Calculated properties

HSE06 gives PmSmO2Cl2 (P4mm) (remark: 4f levels left out) a calculated Eg of 6.16 eV.
HSE06 gives Cu₂MgSnTe₄ (I4̄, tetragonal) a calculated Eg of 0.71 eV.
HSE06 predicts that CaPaCl6 (C2/m) has a calculated Eg of 3.27 eV.
HSE06 predicts that F₇Li₂Pa (C2/c, monoclinic) has a calculated Eg of 6.42 eV.
HSE06 predicts that Ag₂F₄Zn (Pbam, orthorhombic) has a calculated Eg of 2.66 eV.
r2SCAN+U gives CeCd2MnO6 (P21/c) a calculated Eg of 2.13 eV.
HSE06 gives Ag3ZrF7 (Cm) a calculated Eg of 3.55 eV.
HSE06 predicts that CuGeIn₂O₆ (P1, triclinic) has a calculated Eg of 3.10 eV.
r²SCAN gives NZP-type potassium zirconium phosphate a calculated Eg of 5.09 eV.
HSE06 predicts that AgBr₄IPb₂ (C2/m, monoclinic) has a calculated Eg of 3.26 eV.
HSE06 gives Ca₂PdPt₃Sb₄ (P4̄m2, tetragonal) a calculated Eg of 0.00 eV.
r²SCAN gives lithium triniobate (Cmcm, orthorhombic) a calculated Eg of 3.14 eV. As measured, LiNb3O8 (P21/c) has a band gap of 3.89 eV (powder, optical absorption edge).